{"compound": "ThCN", "space_group": "C2/m", "system": "Ba substituting for Th, 1 in 8", "method": "r2SCAN meta-GGA", "remark": "doubtful: the moment doesn't fit the electron count, so bands are partly filled on this k-mesh", "total spin magnetic moment of the cell [μB]": 1.556, "maximum local spin moment [μB]": 0.198}
{"compound": "Ba2PbSnO6", "space_group": "C2/m", "method": "DFT (PBE)", "theoretical largest gap near EF [eV]": 0.984, "theoretical E_LUMO − E_HOMO [eV]": 0.337}
{"compound": "ordered Al2P0.5Sb0.5Bi", "space_group": "P3m1", "system": "neutral missing Sb atom (v_Sb), supercell size: 32 atoms, reference: pure elements", "method": "r2SCAN meta-GGA", "defect formation enthalpy ΔHf [eV]": 3.4}
{"compound": "InScO3", "space_group": "R3c", "system": "(11-20) surface, 5.4 Å film", "method": "DFT (PBEsol)", "surface energy σ [J/m2]": 1.3}
{"compound": "ReMoS2Te2", "space_group": "P3m1", "method": "PBE+D3(BJ)", "cell parameter a [Å]": 3.284, "cell length c [Å]": 12.86}
{"compound": "Si3CGe2", "space_group": "Imm2", "system": "(1 0 0) slab, film 7.2 angstroms in thickness", "method": "DFT (PBEsol)", "mean nearest-neighbor separation [Å]": 2.028, "distance between the top and bottom atomic planes of the slab [Å]": 6.118, "minimum atomic pair distance r_min [Å]": 1.797}
{"compound": "titania(B)", "system": "(1 0 0) slab, film 17.6 angstroms in thickness", "method": "WC", "ionization energy [eV]": 7.5, "measured": "TiO2 (anatase, I41/amd): ionisation energy 7.3 eV (valence band maximum relative to vacuum)"}
{"compound": "cadmium(II) oxide", "space_group": "Fm-3m", "system": "(0 0 1) slab, film 21.2 angstroms in thickness", "method": "DFT (PBEsol)", "surface energy σ [J/m2]": 0.7, "measured": "CdO (Fm-3m): mean surface energy 0.5 J/m² (rough surface enthalpy from heat of dissolution of powder, heat of solution calorimetry)"}
{"compound": "ordered Hf0.5Zr0.5Ti2VSi4", "space_group": "Cmmm", "method": "DFT (PBEsol)", "atomic volume [Å³ per atom]": 15}
{"compound": "Ag2CuSn", "space_group": "Pm", "method": "DFT (PBEsol)", "elastic Debye temperature θD [K]": 226.1}
{"compound": "LuN", "space_group": "Fm-3m", "method": "DFT (PBE)", "bulk modulus [GPa]": 180}
{"compound": "ordered Sn0.5Ge0.5O2", "space_group": "P-421m", "system": "(0 0 1) slab, film 18.3 angstroms in thickness", "method": "DFT (PBE)", "EA [eV]": 5.6}
{"compound": "MgZnO2", "space_group": "Pmn21", "system": "(100) surface, 8.2 Å film", "method": "HSE06@PBE", "EA [eV]": 3.3}
{"compound": "ZnVF5", "space_group": "C2/c", "method": "r2SCAN meta-GGA", "remark": "doubtful", "cell parameter a [Å]": 8.524}
{"compound": "Sn3SSe5", "space_group": "Cm", "system": "2D sheet, 2-layer", "method": "PBE+D3(BJ)", "cleavage energy [J/m2]": 0.4}
{"compound": "BaCeO2F2", "space_group": "R3m", "system": "(11-20) slab, film 4.1 angstroms in thickness", "method": "r2SCAN meta-GGA", "EA [eV]": 3.0}
{"compound": "Mg2ZnO3", "space_group": "Immm", "system": "(0 1 0) slab, film 4.3 angstroms in thickness", "method": "PBE0@PBE", "ionization energy [eV]": 6.8}
{"compound": "chalcopyrite copper gallium disulfide", "space_group": "I-42d", "method": "r2SCAN meta-GGA", "atomic volume [Å³ per atom]": 19, "measured": "volume 18.75 Å³/atom (diffraction)"}
{"compound": "molybdenum", "system": "(110)-oriented film, approximately 9 Å thick, with Ta on the outermost Mo sites", "method": "DFT (PBE)", "near-Fermi-level density of states (DOS, window half-width ≈ 0.2 eV) [states/eV per atom]": 0.686}
{"compound": "YLuSiGeO7", "space_group": "P1", "method": "DFT (PBEsol)", "ΔEf [eV per atom]": -3.0}
{"compound": "Tl4TiSnF12", "space_group": "P-3m1", "system": "substitutional Pb on the Tl site (Pb_Tl) (site 2 of 2), 1 of 8 replaced", "method": "r2SCAN meta-GGA", "total spin magnetic moment of the cell [μB]": 1, "maximum local spin moment [μB]": 0.143}
{"compound": "BiPd", "space_group": "P63/mmc", "method": "DFT (PBEsol)", "near-Fermi-level density of states (DOS, window half-width ≈ 0.2 eV) [states/eV per atom]": 0.478, "Fermi-surface average of vF [10⁵ m/s]": 8.557}
{"compound": "ordered HgS0.2Se0.8", "space_group": "R3m", "system": "(11-20) slab, film 4.3 angstroms in thickness", "method": "DFT-LDA", "ionization energy [eV]": 5.6}
{"compound": "NaAuSe", "space_group": "P63/mmc", "system": "(11-20) slab, film 8.8 angstroms in thickness", "method": "DFT (PBEsol)", "mean nearest-neighbor separation [Å]": 2.595, "distance between the top and bottom atomic planes of the slab [Å]": 7.237, "minimum atomic pair distance r_min [Å]": 2.426}
{"compound": "ordered Si0.5Ge0.5C", "space_group": "P-4m2", "system": "substitutional As on the C site (As_C) (next to 4 Si), 1 of 16 replaced", "method": "r2SCAN meta-GGA", "energy of substitution [eV]": 3.5}
{"compound": "MnZnOTe", "space_group": "P3m1", "system": "(11-20) slab, film 3.9 angstroms in thickness", "method": "DFT (PBE)", "mean nearest-neighbor separation [Å]": 2.097, "distance between the top and bottom atomic planes of the slab [Å]": 3.309, "minimum atomic pair distance r_min [Å]": 1.930}
{"compound": "GeSi5C5Sn", "space_group": "R3", "system": "substitutional B on the Si site (B_Si) (site 2 of 3), 1 of 10 replaced", "method": "DFT (PBE)", "energy of substitution [eV]": 1.3}
{"compound": "hexagonal antiperovskite NaBa3N", "system": "(11-20) slab, film 16.7 angstroms in thickness", "method": "DFT (PBEsol)", "near-Fermi-level density of states (DOS, window half-width ≈ 0.2 eV) [states/eV per atom]": 0.822}
{"compound": "Mn6ZnGaN2", "space_group": "Fm-3m", "method": "DFT (PBEsol)", "net magnetic moment μ [μB/atom]": 0.7}
{"compound": "LuPd3", "space_group": "Pm-3m", "system": "(1 1 1) slab, film 4.6 angstroms in thickness", "method": "DFT (PBEsol)", "surface energy σ [J/m2]": 1.7}
{"compound": "W2MoGeSi5", "space_group": "Cm", "method": "r2SCAN meta-GGA", "theoretical electronic band gap [eV]": 0.0}
{"compound": "BiSbSeTe2", "space_group": "R3m", "system": "2D sheet, 3-layer", "method": "DFT-LDA", "theoretical minimum direct energy gap [eV]": 0.253}